CoNiSn8 [C222, No. 21] was studied in GGA-PBEsol, where its enthalpy of formation equals -0.14 eV atom⁻¹.

Within PBE+U, Cu4V3SbO8 [C2/m, No. 12] is found to have an enthalpy of formation of -1.65 eV atom⁻¹.

Within PBE+D3(BJ), KCuH2O2 [C2, No. 5] is found to have a volume of 14.1 Å3/atom.

Within GGA-PBE, La4N3F3 [P2/m, No. 10] (-1.5% biaxial strain parallel to (001)) is found to have an electron band mass of 0.64 m₀.

Within GFN1-xTB (tight binding), Pb2SeTe [C2/m, No. 12] (ordered variant in C2/m) is found to have a volume of 27.8 Å3/atom.

ZnS [P3m1] was studied in GGA-PBE, where its volume equals 20.2 Å3/atom. Experimentally, ZnS (4-layer polytype, P63mc) has a volume of 19.81 Å³/atom (diffraction).

Within MACE-MPA-0 (machine-learned potential), Pt4NiAl3 [P3m1, No. 156] is found to have an enthalpy of formation of -0.62 eV atom⁻¹.

MgTiCrO5 [P-1, No. 2] was studied in PBE+U, where its maximum local spin moment equals 2.060 μB.

Mo3TaS8 [P-6m2, No. 187] was studied in GGA-PBEsol (remark: doubtful), where its density of states within about 0.4 eV of the Fermi energy equals 0.173 states/eV per atom.

Within r²SCAN, TiNbN2 [P4/mmm, No. 123] (uniaxial [110] strain of -1%) is found to have a density of states within about 0.2 eV of the Fermi energy of 0.435 states/eV per atom and an average Fermi velocity of 8.305 10⁵ m/s.

Ta2NbP3 [Ima2, No. 46] was studied in WC (remark: doubtful), where its density of states within about 0.4 eV of the Fermi energy equals 0.371 states/eV per atom.

Within GGA-PBE, CoFe [P-6m2, No. 187] (uniaxial [0001] strain of +2%) (remark: doubtful) is found to have a volume of 10.4 Å3/atom. In experiments on unstrained CoFe (Pm-3m), the volume is 11.66 Å³/atom (diffraction).

Cr3MoN2 [Imm2] (on the lattice of Ti3MoN2) was studied in GGA-PBE (remark: doubtful), where its density of states within about 0.2 eV of the Fermi energy equals 0.846 states/eV per atom.

AuCrTe2 [P-3m1] (+2% biaxial strain in the (11-20) plane) was studied in GGA-PBE, where its magnetization M equals 0.80 Bohr magnetons per atom.

Si-XII was studied in PET-MAD-S 1.6 (machine-learned potential), where its volume equals 18.2 Å3/atom. When Si (Fd-3m) is measured, the volume is 20.02 Å³/atom (298 K, diffraction).

Within GFN1-xTB (tight binding), In2GaAl3P6 [P3m1, No. 156] is found to have a volume of 23.1 Å3/atom.

Within GGA-PBEsol, In3Ag5S4 [Cm, No. 8] is found to have a length of lattice vector a of 8.480 Å, a lattice parameter b of 7.166 Å, a unit-cell edge length c of 10.11 Å, a density of 5.608 g/cc, an average nearest-neighbor distance of 2.443 Å and a β (conventional cell) of 102.7 °.

zinc-blende CuCl was studied in GGA-PBEsol, where its directionally averaged hole effective mass (harmonic mean) equals 0.698 m₀. In the lab, CuCl (F-43m) shows a hole mass of 2 m_e (from emission band temperature shift, exciton-electron collision emission).

Within GGA-PBE, a sheet of ScAsSe2Te (fixed ScSbSe2Te cell) (remark: doubtful: differences from other cells or methods may come from unequal k-meshes, smearings or other settings; without LO-TO splitting) is found to have a highest phonon wavenumber at q = 0 (without LO–TO splitting) of 236 cm^-1.

Within GGA-PBEsol, a sheet of PtSSe (in-plane strain: +1.6%, biaxial) (remark: without LO-TO splitting) is found to have a highest phonon wavenumber at q = 0 (without LO–TO splitting) of 314 cm^-1.

Cr2O3 [R-3c, No. 167] (+1% biaxial strain parallel to (0001)) was studied in PET-OMat-S (machine-learned potential), where its volume equals 10.4 Å3/atom. Experimentally, unstrained Cr2O3 (R-3c) has a volume of 9.64 Å³/atom (diffraction).

Within GGA-PBEsol, Zr2CoAuSn2 [R3m, No. 160] is found to have a density of 9.228 g/cc, an average nearest-neighbor distance of 2.606 Å, a length of lattice vector a of 4.418 Å, a unit-cell edge length c of 21.58 Å and a mean Co-site bond distance (CN = 8) of 2.633 Å.

Within GGA-PBEsol, Zr2CoCu [Pm, No. 6] (uniaxial [001] strain of +1.5%) is found to have a volume of 16.4 Å3/atom.

Ge3Si13 [Cm, No. 8] (-0.8% biaxial strain parallel to (001)) was studied in GGA-PBEsol, where its directionally averaged hole effective mass (harmonic mean) equals 0.193 m₀.

Within GGA-PBE, fcc Ni is found to have an elastic stiffness constant C12 of 158.1 GPa, an elastic stiffness constant C44 of 129.5 GPa, a maximum local spin moment of 0.628 μB, a ν_H of 0.294, an isotropic aggregate V_P of 5.990 km/s and a speed of sound (shear waves, polycrystal) of 3.233 km/s. In the lab, it shows a C12 of 147.3 GPa (fcc), a C44 of 124.7 GPa (cubic, single crystal, 298 K), an ordered moment of 0.62 μB (for Ni, neutron scattering), a Poisson's ratio of 0.3 (annealed), a longitudinal speed of sound of 5480 m/s (polycrystal, unmagnetized) and a transverse speed of sound of 3.13 km/s.

TiSnS4 [C2/m, No. 12] was studied in vdW-DF-cx (remark: doubtful: it includes the strain energy of another functional's geometry), where its enthalpy of formation equals -0.93 eV atom⁻¹.

Within GGA-PBEsol, SnPbZrTiO6 [Imm2, No. 44] (+1.2% biaxial strain parallel to (001)) is found to have a directionally averaged hole effective mass (harmonic mean) of 0.570 m₀, a strain energy of 2.141 meV atom⁻¹ and an average in-plane stress (tensile positive) of 2.325 GPa.

Within optB88-vdW, HfPtS4 [P2/m, No. 10] (+1.5% biaxial strain parallel to (100)) is found to have a strain energy of 4.220 meV atom⁻¹ and an average in-plane stress (tensile positive) of 2.146 GPa.

Si3Ge2Sn [Imm2] (-2.4% uniaxial strain along [100]) was studied in GGA-PBEsol, where its volume equals 22.8 Å3/atom.

Within LDA, rock-salt InAs [Fm-3m, No. 225] ((111) in-plane biaxial strain of +1.6%, no out-of-plane cell relaxation) is found to have a lowest q = 0 optical phonon frequency ν_opt (minus sign if imaginary) of 113.7 cm^-1.

CaHfS3 [P3m1, No. 156] was studied in GGA-PBE (remark: without LO-TO splitting), where its highest phonon wavenumber at q = 0 (without LO–TO splitting) equals 349 cm^-1.

Within PBE+U, Gd3SbO7 [Cmcm, No. 63] is found to have a length of lattice vector a of 7.582 Å, a lattice parameter b of 10.73 Å and a unit-cell edge length c of 7.629 Å.